Task: estimate the r²SCAN result for silicon substituting for indium (Si_In) (site 5 of 5) in In7GaS8 [#6] (7.14% Si).
Answer: lattice parameter a 4.657 angstrom, unit cell dimension b 7.762 angstrom, lattice parameter c 10.59 angstrom, doped-site bond distance d_avg, averaged over the 4 nearest neighbours 2.379 angstrom and per-atom volume change ΔV/V0 -2.313 %

Task: estimate the r²SCAN result for nickel substituting for tungsten (Ni_W) (next to 8 W) in FeW3 [#225] (1 in 24).
Answer: lattice parameter a 6.189 angstrom, doped-site bond distance d_avg, averaged over the 8 nearest neighbours 2.634 angstrom and per-atom volume change ΔV/V0 -1.335 %

Task: estimate the r²SCAN result for hydrogen substituting for oxygen (H_O) (site 4 of 4) in SrGa4O7 [#15] (1 in 14).
Answer: lattice parameter a 13.65 angstrom, unit cell dimension b 9.325 angstrom, lattice parameter c 5.702 angstrom, doped-site bond distance d_avg, averaged over the 3 nearest neighbours 2.098 angstrom and per-atom volume change ΔV/V0 1.618 %

Task: estimate the r²SCAN result for Zr substituting for Sn in LiNbO3-type ZnSnO3 [R3c] (1 in 8).
Answer: lattice parameter a 5.274 angstrom, lattice parameter c 14.08 angstrom, doped-site bond distance d_avg, averaged over the 6 nearest neighbours 2.100 angstrom and per-atom volume change ΔV/V0 0.577 %

Task: estimate the rVV10 result for Bi2Sb2SeTe5 [#12].
Answer: lattice parameter a 7.611 angstrom, unit cell dimension b 4.389 angstrom and lattice parameter c 20.57 angstrom

Q: What does r²SCAN give for Nb substituting for Rh in WRh3 [P63/mmc] (1 in 18)?
A: The lattice parameter a is 5.478 angstrom, the lattice parameter c is 4.374 angstrom, the doped-site bond distance d_avg, averaged over the 12 nearest neighbours is 2.739 angstrom and the per-atom volume change ΔV/V0 is 1.321 %.

Q: What does HSE06 give for gallium substituting for bismuth (Ga_Bi) in monoclinic Ba2BiTaO6 (1 in 4)?
A: The lattice parameter a is 10.45 angstrom, the unit cell dimension b is 6.052 angstrom and the lattice parameter c is 6.129 angstrom.

Task: estimate the r²SCAN result for magnesium substituting for zirconium (Mg_Zr) in zirconium monosulfide [#129] (12.5% Mg).
Answer: lattice parameter a 3.629 angstrom, lattice parameter c 5.475 angstrom, doped-site bond distance d_avg, averaged over the 6 nearest neighbours 2.577 angstrom and per-atom volume change ΔV/V0 0.155 %

Q: What does r²SCAN give for selenium substituting for ruthenium (Se_Ru) in Ba2LaRuO6 [#148] (1 in 4) (remark: not the ground state)?
A: The lattice parameter a is 6.049 angstrom, the lattice parameter c is 14.68 angstrom, the doped-site bond distance d_avg, averaged over the 6 nearest neighbours is 1.828 angstrom and the per-atom volume change ΔV/V0 is -1.160 %.

Task: estimate the r²SCAN result for ruthenium substituting for nickel (Ru_Ni) (next to 3 Ge, 3 Ni, 1 Pt and 3 Si) in Pt3Ni5Ge3Si5 [#8] (1 in 10).
Answer: lattice parameter a 10.72 angstrom, unit cell dimension b 6.960 angstrom, lattice parameter c 7.969 angstrom, doped-site bond distance d_avg, averaged over the 10 nearest neighbours 2.594 angstrom and per-atom volume change ΔV/V0 0.867 %

Task: estimate the r²SCAN result for Ti2CN [#156].
Answer: lattice parameter a 3.026 angstrom and lattice parameter c 14.83 angstrom

Task: estimate the r2SCAN+D3(BJ) result for Sn3Pt2S10 [#12].
Answer: lattice parameter a 13.30 angstrom, unit cell dimension b 3.607 angstrom, lattice parameter c 13.66 angstrom, density 5.420 g/cm^3, average nearest-neighbor distance ⟨dNN⟩ 2.466 angstrom and lattice angle β of the conventional cell 93.69 degrees

Q: What does r²SCAN give for RuTlF6 [#148]?
A: The lattice parameter a is 5.524 angstrom and the lattice parameter c is 15.47 angstrom.
In experiments on it, a = 7.6 Å (powder XRD).

Q: What does r2SCAN+D3(BJ) give for molybdenum substituting for tantalum (Mo_Ta) in 1T-tantalum disulfide (1 in 9)?
A: The lattice parameter a is 3.357 angstrom, the lattice parameter c is 5.954 angstrom and the per-atom volume change ΔV/V0 is 0.104 %.

Q: What does r²SCAN give for TiMo2Al8 [#8]?
A: The lattice parameter a is 9.241 angstrom, the unit cell dimension b is 3.710 angstrom and the lattice parameter c is 9.934 angstrom.

Task: estimate the r²SCAN result for LaYMn4Si4 [#123] (remark: doubtful: the run may have ended in a false, metastable or unconverged electronic or spin state).
Answer: lattice parameter a 3.935 angstrom and lattice parameter c 10.74 angstrom

Task: estimate the r²SCAN result for Ta2NbRu3 [P4/mmm].
Answer: lattice parameter a 3.058 angstrom and lattice parameter c 10.23 angstrom

Task: estimate the PBEsol result for Ga3Al4P2As5 [I-4m2].
Answer: lattice parameter a 3.969 angstrom and lattice parameter c 39.17 angstrom

Q: What does r²SCAN give for Cd substituting for Cu in MgCu2SnTe4 [P-42m] (25% Cd)?
A: The lattice parameter a is 6.317 angstrom, the lattice parameter c is 6.328 angstrom, the doped-site bond distance d_avg, averaged over the 4 nearest neighbours is 2.820 angstrom and the per-atom volume change ΔV/V0 is 5.323 %.

Task: estimate the r²SCAN result for Si substituting for N (site 5 of 8) in InAl7N8 [Pm] (1 in 16).
Answer: lattice parameter a 5.581 angstrom, unit cell dimension b 3.200 angstrom, lattice parameter c 10.42 angstrom, doped-site bond distance d_avg, averaged over the 4 nearest neighbours 2.234 angstrom and per-atom volume change ΔV/V0 5.761 %

Task: estimate the r²SCAN result for Sb substituting for Se in Y4SiAs2Se [I-4m2] (1 in 8).
Answer: lattice parameter a 5.833 angstrom, lattice parameter c 11.68 angstrom, doped-site bond distance d_avg, averaged over the 6 nearest neighbours 2.975 angstrom and per-atom volume change ΔV/V0 0.806 %

Q: What does PBEsol give for a (010)-oriented film of Ba3SnCl2 (about 10 Å thick (on the ordered crystal's own axes))?
A: The lattice parameter a is 4.764 angstrom, the unit cell dimension b is 13.74 angstrom, the average nearest-neighbor distance ⟨dNN⟩ is 3.244 angstrom and the thickness between the outermost atoms is 6.667 angstrom.

Q: What does r²SCAN give for Ti substituting for V (15-fold site) in V5Si3 [P63/mcm] (1 in 20) (remark: doubtful)?
A: The lattice parameter a is 7.097 angstrom, the lattice parameter c is 4.811 angstrom, the doped-site bond distance d_avg, averaged over the 15 nearest neighbours is 2.895 angstrom and the per-atom volume change ΔV/V0 is 0.527 %.

Q: What does r²SCAN give for Mn substituting for Mo in Mo2GaC MAX phase [P63/mmc] (1 in 16)?
A: The lattice parameter a is 3.052 angstrom, the lattice parameter c is 13.07 angstrom, the doped-site bond distance d_avg, averaged over the 3 nearest neighbours is 2.063 angstrom and the per-atom volume change ΔV/V0 is -0.414 %.